Crystal & Space group & Case & experiment & Functional & Remark & Calculated band gap [eV] \\
\hline
PdNiIn3(10-10) slab & No. 164 & 3.8 Å thin film & - & DFT-PBEsol & - & 0.00 \\
Li2Ti2Pt2AlGa & No. 99 & - & - & DFT (LDA) & - & 0.00 \\
TaCu & P4/nmm & (101) surface, 10.4 Å film & - & vdW-DF3-opt1 & - & 0.00 \\
BeGeN2 & I-42d & (110) surface, 7.4 Å film & bulk BeGeN2 (Pmc21): band gap 4.9 eV (powder, diffuse reflectance) & DFT-r2SCAN & - & 2.15 \\
CsLiCd3O4(010) slab & No. 8 & 7.5 Å thin film & - & DFT-PBEsol & - & 1.20 \\
NiAu2Zn(110) slab & No. 99 & 6.0 Å thin film & - & DFT-HSE06 & - & 0.00 \\
Ba3Sr2Pd & No. 71 & - & - & DFT-PBEsol & - & 0.00 \\
SrCa3Ir2Au2In8 & No. 8 & - & - & HISS & - & 0.00 \\
Ag2Cu3 & R-3m & (10-11) surface, 7.0 Å film & - & DFT-HSE06 & - & 0.00 \\
Cs2KI3(11-20) slab & No. 164 & 10.5 Å thin film & - & DFT-HSE06 & - & 4.42 \\
β-RbCrCl3(100) slab & - & 18.0 Å thin film & - & HISS & not the ground state & 4.30 \\
Ta2NbP & - & (010) surface slab, roughly 14 angstroms thick, using the ordered phase's crystallographic axes & - & HSE03 & - & 0.00 \\